| formula | symmetry | system | functional | remark | result | measured |
|---|---|---|---|---|---|---|
| Ra2LaFeO6 | Fm-3m | - | hybrid DFT (HSE06) | not the ground state | magnetic moment per atom 0.30 Bohr magnetons per atom | - |
| Na3La2AcTe6 | No. 12 | - | PET-OMat-S (machine-learned potential) | - | bulk modulus B 25 GPa | - |
| CuAu-ordered CuInS2 | P-4m2 | +1% biaxial strain in the (001) plane | r2SCAN+D3(BJ) | - | volume per atom 21.1 Å^3/atom | unstrained CuInS2 (I-42d): volume 21.20 Å³/atom (diffraction) |
| InB4N5 | No. 44 | under an applied pressure of 1.5 GPa | MS2 | - | calculated minimum direct energy gap 2.547 eV | - |
| LaAl2Si2 | P-3m1 | - | DFT (r2SCAN) | - | lattice parameter a 4.226 Å; lattice constant c 7.044 Å; mass density 3.796 g/cm^3; average nearest-neighbor distance 2.641 Å; distance from silicon to the closest atom in its first coordination shell 2.522 Å; d_max from Si to its first coordination shell 2.533 Å | - |
| NiAs-type MgSe | P63/mmc | - | HSE06+BSE | - | RI at 589 nm (incl. excitons) 2.794 | MgSe (rock salt, Fm-3m): refractive index 2.44 (at 589 nm) |
| TaPt2Se2S3Te | No. 8 | - | DFT-LDA | - | density of states N(E) averaged over approximately E_F ± 0.4 eV 0.311 states/eV per atom | - |
| half-Heusler TiPtGe | No. 216 | under an applied pressure of 3 GPa | ωB97X | - | calculated E_gap 5.72 eV | - |